We ran DFT-r2SCAN on KNaPbF₆ in P3̄1c and found that its volume per atom is 18.0 A^3/atom.
We ran r²SCAN+rVV10 on LiInPaSe₃ in P2₁/m and found that its volume per atom is 28.0 A^3/atom.
When Ba₃In₈Ga₃ in C2/m is calculated with DFT-r2SCAN, the volume per atom is 28.3 A^3/atom.
We ran DFT-r2SCAN on VIr₃In₂ in P4/mmm and found that its volume per atom is 15.8 A^3/atom.
When Nb₃GaC in Cmcm is calculated with DFT-r2SCAN, the volume per atom is 14.9 A^3/atom.
In experiments on Ag2(NO3)Br (Pnma), the volume is 16.09 Å³/atom (diffraction). When Ag₂(NO₃)Br in Pnma is calculated with DFT-r2SCAN, the volume per atom is 15.9 A^3/atom.
We ran DFT-r2SCAN on Fe₂NiIr₆ in P4₂/mnm and found that its volume per atom is 13.4 A^3/atom.
When MgIn₄ in C2 is calculated with DFT-r2SCAN, the volume per atom is 25.9 A^3/atom.
We ran r²SCAN+rVV10 on Ba₃SrLa₂Te₆ in C2/m and found that its volume per atom is 38.3 A^3/atom.
We ran DFT-r2SCAN on Sr₂CoZnN in P4/mmm and found that its volume per atom is 21.2 A^3/atom.
When RbSc(AsO₄)F in Pna2₁ is calculated with DFT-r2SCAN, the volume per atom is 16.4 A^3/atom.
When Sc₂RhSn₆ in Cmmm is calculated with DFT-r2SCAN, the volume per atom is 22.9 A^3/atom.
When CuZnP in C2 is calculated with DFT-r2SCAN, the volume per atom is 15.5 A^3/atom.
We ran DFT-r2SCAN on Na3Ca4(PO4)3(TeO3) in P63 and found that its volume per atom is 13.2 A^3/atom.
When InGaThBr₆ in P3̄1c is calculated with r²SCAN+rVV10, the volume per atom is 37.4 A^3/atom.
We ran DFT-r2SCAN on MnCo₆Al₅ in Cmmm and found that its volume per atom is 11.4 A^3/atom.
We ran DFT-r2SCAN on MnRhIrGa in F4̄3m and found that its volume per atom is 13.8 A^3/atom.
When V₃Ga₂Al in Cmmm is calculated with DFT-r2SCAN, the volume per atom is 14.4 A^3/atom.
When Y₆NbO₁₂ in R3̄ is calculated with DFT-r2SCAN, the volume per atom is 13.5 A^3/atom.
When LaCoSn2Bi in P4/mmm is calculated with r²SCAN+rVV10, the volume per atom is 25.1 A^3/atom.
We ran DFT-r2SCAN on Au₈Sn in Immm and found that its volume per atom is 18.1 A^3/atom.
We ran DFT-r2SCAN on Mo₂AlSi₃ in P1 and found that its volume per atom is 13.7 A^3/atom.
When Y₃Pt₇Ga₄ in C2/m is calculated with DFT-r2SCAN, the volume per atom is 17.7 A^3/atom.
We ran DFT-r2SCAN on Zr₃Ta₃FeGa₂ in P6̄2m and found that its volume per atom is 18.1 A^3/atom.